Calculated properties

A substitutional P impurity at the O site (site 2 of 4) in Ti2ZrHfO8 [Cmm2] (x_P = 12.5%) was studied in DFT-PBEsol, where its unit cell dimension a equals 6.529 Å, its b lattice parameter equals 7.926 Å, its lattice parameter c equals 6.230 Å, its mean dopant–neighbour distance over the 3 closest atoms equals 2.563 Å and its change in cell volume per atom equals 16.92 %. indium disilicate [C2/m] was studied in DFT-PBE, where its unit cell dimension a equals 6.720 Å, its b lattice parameter equals 8.753 Å, its lattice parameter c equals 4.765 Å, its density ρ equals 4.835 g/cm3, its average nearest-neighbor distance ⟨dNN⟩ equals 1.733 Å and its conventional unit-cell parameter β equals 102.9 °. When it is measured, a = 6.626, b = 8.604, c = 4.707 Å (single crystal, 300 K, single-crystal X-ray diffraction, on the paper's own axes) and the density is 5112 kg/m³.